LaRh3Si2 (Imma): theory against experiment

Band gap
- calculated, r2SCAN meta-GGA: 0.00 eV
- calculated, r2SCAN+rVV10: 0.00 eV
- measured: 0 eV (a metal, no gap)

Debye temperature
- calculated, r2SCAN meta-GGA: 433 K
- measured: 428 K (orthorhombic ErRh3Si2 type, ceramic, calorimetric, low-temperature specific heat)